First-principles data

| Compound | Symmetry | Functional | Remark | Enthalpy of formation [eV per atom] | lab value |
|---|---|---|---|---|---|
| ordered Hf0.5Ti0.5O2 | I41md | r²SCAN+D3(BJ) | - | -3.55 | HfTiO4 (orthorhombic alpha-PbO2 type, disordered, Pbcn): formation enthalpy = -2034 kJ/mol (powder, 298 K, oxide-melt solution calorimetry with tabulated oxide enthalpies) |
| AuAg3Pd2Cr2 | Fmmm | DFT-r2SCAN | - | -0.03 | - |
| Zn2AgPd | Fm-3m | rev-vdW-DF2 | doubtful: it includes the strain energy of another functional's geometry | -0.28 | - |
| SnCuBa | C2/m | DFT (LDA) | doubtful: it includes the strain energy of another functional's geometry | -0.42 | - |
| Mg2AgAlSe4 | I-42m | DFT-PBEsol | - | -0.90 | - |
| SrCaPb4Sn2Te8 | I4/mmm | DFT-r2SCAN | - | -0.80 | - |
| Sn4Pt3IrMn4 | P-43m | DFT-r2SCAN | - | -0.49 | - |
| Rb2PdSSe | Cmc21 | DFT-HSE06 | - | -1.01 | - |
| ReRa2AgO6 | Fm-3m | DFT-r2SCAN | - | -2.14 | - |
| HfZr2SiO8 | I-4 | MACE-MPA-0 (machine-learned potential) | - | -3.40 | - |
| Ti3Pt2NiGe3 | P3m1 | PET-OMat-S (machine-learned potential) | - | -0.79 | - |
| Ru2MoZr3Si3 | Amm2 | PET-OMat-S (machine-learned potential) | - | -0.86 | - |
| Co3Rh2 | I4/mmm | WC | doubtful: it includes the strain energy of another functional's geometry | 0.07 | - |
| PdPtMo | Imm2 | r²SCAN+SOC | doubtful: it includes the strain energy of another functional's geometry | -0.25 | - |
| Cu3Co2Ti3 | P-62m | WC | doubtful: it includes the strain energy of another functional's geometry | -0.21 | - |
| Sn2IrLa6 | P-62m | PET-OMat-S (machine-learned potential) | - | -0.63 | - |